{"formula": "Au2 Br4 Cs1 Rb5", "sg": "C2/m, no. 12", "case": "-1.5% biaxial strain in the (001) plane", "xc": "HSE06", "theoretical smallest direct gap [eV]": 3.768}
{"formula": "Cd1 O5 Zn4", "sg": "R3m, no. 160", "xc": "PET-OMAD-S (machine-learned potential)", "shear modulus (Hill average) [GPa]": 32.39, "Young's modulus (Hill average) [GPa]": 89.79, "elastic constant C11 [GPa]": 173.3, "elastic constant C12 [GPa]": 110.7, "elastic constant C13 [GPa]": 100.3, "elastic constant C33 [GPa]": 218.7}
{"formula": "As4 In5 Sb1", "sg": "I4̄m2, no. 119", "case": "+0.8% uniaxial strain along [001]", "xc": "HISS+SOC", "theoretical smallest direct gap [eV]": 0.381, "energy relative to the unstrained cell [meV/atom]": 0.351, "uniaxial stress, positive in tension [GPa]": 0.501}
{"formula": "Al3 Cu4 Ti1", "sg": "P4/mmm, no. 123", "xc": "r2SCAN+SOC", "density of states within about 0.2 eV of the Fermi level [states/eV per atom]": 0.309}
{"formula": "Ca1 Cu1 Ga2 Si1", "sg": "Imm2, no. 44", "xc": "PET-OMat-S (machine-learned potential)", "remark": "without LO-TO splitting", "highest zone-center phonon frequency [cm-1]": 345}
{"formula": "Cr3Si-type Ta₃Pt", "xc": "LDA", "remark": "doubtful: it includes the strain energy of another functional's geometry", "formation energy [eV/atom]": -0.41}
{"formula": "Ca1 Fe2 Hf1 O6", "sg": "R3, no. 146", "xc": "r2SCAN", "remark": "not the ground state", "highest zone-centre vibration of the computed cell [cm⁻¹]": 670.0, "largest spin moment on one atom [μB]": 4.033}
{"formula": "Ge1 Mg1 O3", "sg": "P2₁/m, no. 11", "case": "+2.4% biaxial strain in the (001) plane", "xc": "SevenNet-0+D3(BJ) (machine-learned potential)", "remark": "without LO-TO splitting", "highest zone-center phonon frequency [cm-1]": 814, "experimental value": "unstrained Ge1 Mg1 O3 (R-3): highest zone-centre phonon 719 cm⁻¹ (powder, 293 K, Raman spectroscopy)"}
{"formula": "tetragonal Cu₂S", "xc": "PBEsol+U", "volume [Å³/atom]": 14.1, "experimental value": "volume 15.02 Å³/atom (diffraction)"}
{"formula": "RhCu2Ga", "sg": "P4/mmm", "xc": "OFR2", "formation energy [eV/atom]": -0.31}
{"formula": "Ge4 Hf1 Ni2 Ta1", "sg": "P4mm, no. 99", "xc": "PET-OMat-S (machine-learned potential)", "formation energy [eV/atom]": -0.40}
{"formula": "Ge1 Hf1 Mo1", "sg": "Pnma, no. 62", "case": "-1% biaxial strain in the (010) plane", "xc": "r2SCAN", "lowest optical phonon at the zone centre (negative if imaginary) [cm⁻¹]": 88.16}
{"formula": "MgGaPd2", "sg": "Fm-3m", "xc": "BEEF-vdW", "volume [Å³/atom]": 15.7}
{"formula": "Cu1 Pt2 Zr1", "sg": "I4/mmm, no. 139", "xc": "r2SCAN", "density of states within about 0.2 eV of the Fermi level [states/eV per atom]": 0.380, "mean Fermi velocity [10⁵ m/s]": 5.644}
{"formula": "Na2 O6 Te1 Ti1", "sg": "R3̄, no. 148", "xc": "PBEsol", "static dielectric constant": 44.1}
{"formula": "B1 Ni6 Sn2", "sg": "Fm3̄m, no. 225", "xc": "HSE06", "remark": "without LO-TO splitting", "highest zone-center phonon frequency [cm-1]": 628}
{"formula": "Ge1 Si1", "sg": "Pmm2, no. 25", "xc": "PBEsol+SOC", "theoretical smallest direct gap [eV]": 0.486}
{"formula": "LaNiSi", "sg": "I41md", "xc": "WC", "density of states within about 0.2 eV of the Fermi level [states/eV per atom]": 0.776}
{"formula": "Nb3 Te4", "sg": "P6₃/m, no. 176", "xc": "r2SCAN", "lattice constant a [Å]": 10.80, "lattice constant c [Å]": 3.667, "density [g/cm³]": 7.068, "mean distance to the nearest neighbour [Å]": 2.807, "experimental value": "a = 10.671, c = 3.647 Å"}
{"formula": "In1 Ni3", "sg": "I4/mmm, no. 139", "xc": "PET-OMat-S (machine-learned potential)", "volume [Å³/atom]": 13.0}
{"formula": "PoTeSe4", "sg": "C2", "xc": "HSE06+D3(BJ)", "mean electron effective mass [m_e]": 0.12}
{"formula": "RuPt", "sg": "P4/mmm", "case": "on the lattice of CoPt", "xc": "LDA", "remark": "without LO-TO splitting", "highest zone-center phonon frequency [cm-1]": 288}
{"formula": "CdHg6Te7", "sg": "R3m", "xc": "r2SCAN", "volume [Å³/atom]": 35.5}
{"formula": "Mn1 Pt5", "sg": "Cmmm, no. 65", "case": "+2% biaxial strain in the (010) plane", "xc": "SCAN+rVV10", "net magnetic moment [μB/atom]": 0.86}
{"formula": "Au2InGaTe4", "sg": "I-42m", "xc": "r2SCAN", "volume [Å³/atom]": 31.7}
{"formula": "P2 Te5", "sg": "Fdd2, no. 43", "xc": "PBEsol", "formation energy [eV/atom]": 0.21}
{"formula": "Al1 Lu1 Mg1 O4", "sg": "Imma, no. 74", "xc": "HSE06", "density [g/cm³]": 5.965, "mean distance to the nearest neighbour [Å]": 1.984, "lattice constant a [Å]": 5.973, "lattice constant b [Å]": 6.292, "lattice constant c [Å]": 8.601, "mean distance from the Lu site to its 6 nearest neighbours [Å]": 2.174}
{"formula": "Cd1 In2 S1 Se2 Te1", "sg": "P1, no. 1", "xc": "PBEsol", "volume [Å³/atom]": 29.1}
{"formula": "PbCd4Se5", "sg": "Imm2", "case": "+3.6% shear strain between [100] and [010]", "xc": "r2SCAN", "energy relative to the unstrained cell [meV/atom]": 0.799, "shear stress [GPa]": 0.232}
{"formula": "Sc2HfIn3", "sg": "P4/mmm", "xc": "PET-OMAD-S (machine-learned potential)", "bulk modulus [GPa]": 79}
{"formula": "Au1 Cs1 Se2 Te1", "sg": "C2/c, no. 15", "xc": "PBEsol", "bulk modulus [GPa]": 17}
{"formula": "Ag1 O2 Sc1", "sg": "P6₃/mmc, no. 194", "case": "at 8 GPa", "xc": "r2SCAN", "lattice constant a [Å]": 3.141, "lattice constant c [Å]": 12.30, "density [g/cm³]": 5.840, "mean distance to the nearest neighbour [Å]": 2.053, "shortest distance from Ag to its first shell of neighbours [Å]": 2.041, "longest distance from Ag to its first shell of neighbours [Å]": 2.041}